Computed values

RbMgAs in P4/nmm was studied in r2SCAN, where its volume equals 29 Å3/atom.
Pd3Be in I-42m was studied in r2SCAN, where its rms group velocity of electrons at the Fermi energy equals 4.32 10⁵ m/s.
Li2Mo2O7 (lithium dimolybdate) in No. 12 was studied in r2SCAN, where its high-frequency relative permittivity equals 3.56, its lowest optical phonon frequency at Γ equals -33 cm-1 and its top of the phonon spectrum at Γ with the LO–TO correction applied equals 1005 cm-1.
BaCaBe4As4 in P-3m1 was studied in r2SCAN+rVV10, where its volumetric mass density equals 4.50 g/cm3, its decomposition energy ΔE_d (compound minus competing phases) equals 63 meV/atom and its cohesion energy equals 3.94 eV/atom.
Within r2SCAN, HfCs2S3 in No. 63 is found to have a high-frequency relative permittivity of 4.04.
Within r2SCAN, Pt4YbGe12 in No. 204 is found to have a volume of 19 Å3/atom.
Within HSE06, ordered TlBiTe0.5Se1.5 in No. 160 is found to have a calculated E_g (direct) of 0.64 eV.
In the lab, SiS2 (Ibam) shows a formation enthalpy of -250 kJ/mol (298 K, thermochemical tables). Within r2SCAN+rVV10, tetragonal silicon disulfide is found to have an enthalpy of formation of -0.7 eV/atom.
Within PBEsol, with HSE06's band energies, SmTlSe2 in No. 166 (carriers: both) is found to have an electron density-of-states effective mass (HSE06) of 2.49 m₀, a hole mobility μ_h along the most favorable axis, calculated with full matrix elements of 160 cm²/Vs, a hole mobility perpendicular to the c axis in a tetragonal, trigonal or hexagonal crystal of 110 cm²/Vs, a μ_p ∥ c (uniaxial crystal) of 160 cm²/Vs, a hole mobility weighted by the density-of-states effective mass to the power 3/2 of 17 cm²/Vs and a hole transport lifetime τ_tr of 19 fs.
Within PBEsol, Pd2CaLiH6 in No. 225 is found to have an enthalpy of formation of -0.5 eV/atom.
Cu2LaNaAs2 in No. 58 was studied in HSE06, where its calculated E_gap equals 0.0 eV.
Within PBEsol against the same mixture, In2ZnPd3 in No. 164 (compare: mixture) is found to have a PBEsol decomposition energy ΔE_decomp (compound minus competing-phase mixture) of 23 meV/atom.
NaBe2F5 in C2 was studied in r2SCAN+rVV10, where its net magnetization equals 0.0 μ_B/atom.
Be5Ca4NaSi5 in No. 187 was studied in PBEsol, where its volume equals 19 Å3/atom.
When KC8 (Fddd) is measured, the plasma energy is 5.8 eV (unscreened, graphite intercalation compound, EELS). KC8 (potassium graphite) in No. 160 was studied in r2SCAN+rVV10, from the optical spectrum, where its ħω_p (Drude) equals 4.10 eV.
Within r2SCAN+U, NaMnF3 in R3c is found to have an enthalpy of formation of -3.0 eV/atom.
Co8S9Cl60 in No. 3 was studied in r2SCAN, where its 1/α at 30.4 nm (TDDFT) equals 153.9 nm, its 1/α at 58.4 nm (TDDFT) equals 9.2 nm, its TD-DFT reflectivity R at λ = 30.4 nm equals 0.38 %, its TD-DFT reflectivity R at λ = 58.4 nm equals 11.3 % and its absorption length ratio L_abs(30.4 nm)/L_abs(58.4 nm) equals 16.8.
Ni4La3Ge2 in No. 189 was studied in r2SCAN, where its volume equals 20 Å3/atom.
Within r2SCAN+rVV10, for the best-conducting or the mean polarisation, GaCaN in No. 129 is found to have a photon energy at which the interband ε_2 reaches 1 for the best-conducting or the mean polarization of 0.49 eV.
Within r2SCAN+rVV10, SbTeI (antimony telluroiodide) in No. 156 is found to have a lowest optical phonon frequency at Γ of 65 cm-1, a top of the phonon spectrum at Γ with the LO–TO correction applied of 184 cm-1 and an average frequency of the IR-active modes of 71 cm-1.
BeK4Sb2 in No. 166 was studied in r2SCAN+rVV10, where its volumetric mass density equals 2.44 g/cm3, its decomposition energy ΔE_d (compound minus competing phases) equals 0 meV/atom and its cohesion energy equals 2.36 eV/atom.
Ti3Te4 in No. 12 was studied in r2SCAN+rVV10, where its enthalpy of formation equals -0.9 eV/atom.
Within r2SCAN+rVV10, In3Cu3Se4Br4 in No. 81 is found to have an electron DOS mass of 0.15 m₀, a lightest principal electron mass of 0.14 m₀, a largest principal value of the conduction-band effective mass tensor of 0.22 m₀, an energy of the next band above the CBM at the same k-point, relative to the CBM of 1.39 eV, a hole DOS mass of 3.81 m₀ and an effective hole mass m_h* along the direction of smallest mass of 0.88 m₀.
Within r2SCAN+rVV10, MgZnAsF in Cmcm is found to have a calculated E_gap of 0.9 eV.
BeTaB in No. 74 was studied in r2SCAN, where its net magnetization equals 0.0 μ_B/atom.
Within r2SCAN, Ti3TlC in Pm-3m is found to have a volumetric mass density of 7.83 g/cm3, a decomposition energy ΔE_d (compound minus competing phases) of 15 meV/atom, a cohesion energy of 5.28 eV/atom and an electronic DOS g(E_F) of 0.58 per eV per atom.
HfMgAs2 in No. 166 was studied in r2SCAN, where its net magnetization equals 0.0 μ_B/atom.
GaCa2SiC6 in No. 160 was studied in r2SCAN, for the best-conducting or the mean polarisation, where its lowest plasmon energy for the electric field along the most conductive direction or averaged over directions equals 8.79 eV.
Within r2SCAN+rVV10, LiUO2(BO3) in P1 is found to have a volumetric mass density of 5.93 g/cm3, a decomposition energy ΔE_d (compound minus competing phases) of 32 meV/atom and a cohesion energy of 6.42 eV/atom.
Nb3Bi in Pm-3n was studied in PBEsol, where its lowest principal resistivity ρ_min at 300 K (phonon scattering only) equals 82.06 μΩ-cm, its ratio of the largest to the smallest principal resistivity equals 1.00 and its square-wire resistivity ρ (w = 8 nm, T = 300 K) equals 109.2 μΩ-cm.
Within r2SCAN+rVV10, La3Si2I2 in Immm is found to have a volumetric mass density of 5.36 g/cm3, a decomposition energy ΔE_d (compound minus competing phases) of 49 meV/atom, a cohesion energy of 4.80 eV/atom and an electronic DOS g(E_F) of 0.26 per eV per atom.
GaCsOBr2 in No. 81 was studied in r2SCAN, where its enthalpy of formation equals -1.7 eV/atom.